Simulation summary

Calculations on MnO (space group I-4m2) (+1.5% biaxial strain in the (001) plane) with DFT (LDA) yield a largest on-site spin moment of 3.336 μ_B, an elastic strain energy of 2.127 meV/atom and a mean in-plane stress (negative in compression) of 2.058 GPa. Experiment gives unstrained MnO (Fm-3m) an ordered moment of 5 μB (for Mn, neutron diffraction).
Calculations on orthorhombic FeNa2O3 (space group #36) (+0.5% (001) biaxial strain) with DFT-PBEsol yield a longest Na bond length in the first coordination shell of 2.390 angstrom and an εzz (z normal to the (001) plane) of -0.513 %.
With PBE+D3(BJ), we obtain for Hg2PI (space group P3m1) a theoretical band-gap energy of 0.00 eV.
Calculations on 4H-zinc sulphide with DFT (LDA) yield a theoretical band-gap energy of 1.78 eV. Measurements on it find a band gap of 3.85 eV (4H).
Calculations on trigonal ordered Mg0.5Zn0.5O (space group #156) (P3m1-type order, 50% pairs of dissimilar atoms) with HSE06@PBE yield a theoretical band-gap energy of 3.59 eV. Experimentally, Mg0.5Zn0.5O (alloy, P63mc) has a band gap of 4.5 eV (film).
Calculations on AlS (space group P63mc) with r2SCAN+D3(BJ)-ATM yield a me* of 0.60 m0.
Calculations on TaSi2 (space group I4/mmm) with DFT-PBE yield a cell volume per atom of 14.8 A^3/atom. Experiment gives TaSi2 (P6422) a volume of 14.47 Å³/atom (diffraction).
Calculations on rhombohedral chromium trifluoride (CrF3) (space group #167) with DFT-PBE (remark: doubtful) yield a me* of 2.75 m0.
With PET-OMAD-S (machine-learned potential), we obtain for monoclinic ordered Hf0.5Zr1.5CN (space group #8) (remark: without LO-TO splitting) a highest Γ-point phonon frequency of 637 cm⁻¹.
Calculations on tetragonal YH2F (space group #123) (pressure: 3 GPa) with vdW-DF-C09 yield a cell volume per atom of 18.2 A^3/atom.
With PW91, we obtain for trigonal ordered Sc0.5Al0.5N (space group #156) a theoretical direct band gap of 3.176 eV.
Calculations on monoclinic AlBN2 (space group #8) (-1% (001) biaxial strain) with r2SCAN+rVV10 (remark: doubtful) yield a hole conductivity effective mass (directional harmonic mean) of 0.925 m0.
With RPBE, we obtain for orthorhombic ordered Al0.75Ga0.25P0.5As0.5 (space group #42) a cell volume per atom of 22.8 A^3/atom.
With GW (G0W0@PBE), we obtain for wurtzite zinc(II) oxide (space group #186) a theoretical band-gap energy of 1.76 eV. Experimentally, it has a band gap of 3.37 eV (wurtzite, bulk).
Calculations on wurtzite aluminium phosphide (-1.2% (11-20) biaxial strain) with DFT (LDA) (remark: without LO-TO splitting) yield a highest Γ-point phonon frequency of 447 cm⁻¹.
Calculations on orthorhombic Ni2Co4Hf3Si6 (space group #22) (-0.5% (001) biaxial strain) with DFT-PBEsol yield a cell volume per atom of 13.1 A^3/atom.
With DFT-PBEsol, we obtain for trigonal ordered Ga0.5Al0.5As (space group #156) (P3m1-type order, 50% pairs of dissimilar atoms) a cell volume per atom of 23.0 A^3/atom.
Calculations on Sr2ZrHfO6 (space group Amm2) with DFT-PBEsol (remark: doubtful) yield a hole conductivity effective mass (directional harmonic mean) of 1.335 m0.
With DFT-PBE, we obtain for a sheet of InSe (+3% biaxial strain in its plane) a min. optical phonon freq. at Γ (imag. as negative) of 38.89 cm⁻¹.
Calculations on orthorhombic silver sulphide (Ag2S) (space group #63) with DFT-PBEsol yield a lattice parameter along the a axis of 4.665 angstrom, a lattice constant b of 6.925 angstrom, a cell parameter along the c axis of 7.175 angstrom, a theoretical density of 7.101 g/cc, an average distance from each atom to its closest neighbor of 2.421 angstrom and a shortest bond length from Ag to its first coordination sphere of 2.395 angstrom. Experimentally, Ag2S (P21/c) has a density of 7.32 g/cm³ (293 K).
Calculations on hexagonal ordered Co2Si0.25Ge0.75 (space group #187) (pressure: 2.5 GPa) with DFT (r2SCAN) yield a N(E) within ~0.4 eV of EF of 0.974 states/eV per atom.
With rigid-ion Morse (force field), we obtain for MgCo3O4 (space group Cm) a min. optical phonon freq. at Γ (imag. as negative) of 114.3 cm⁻¹.
With rigid-ion Morse (force field), we obtain for GeSi2O6 (space group C222) (+3% biaxial strain in the (010) plane) a cell volume per atom of 15.3 A^3/atom.
Calculations on defect chalcopyrite cadmium thiogallate with DFT-PBE yield a me* of 0.21 m0. In the lab, it shows an electron mass of 0.19 m_e (single crystal, in the basal plane, 10 K, analysis of measured exciton spectra).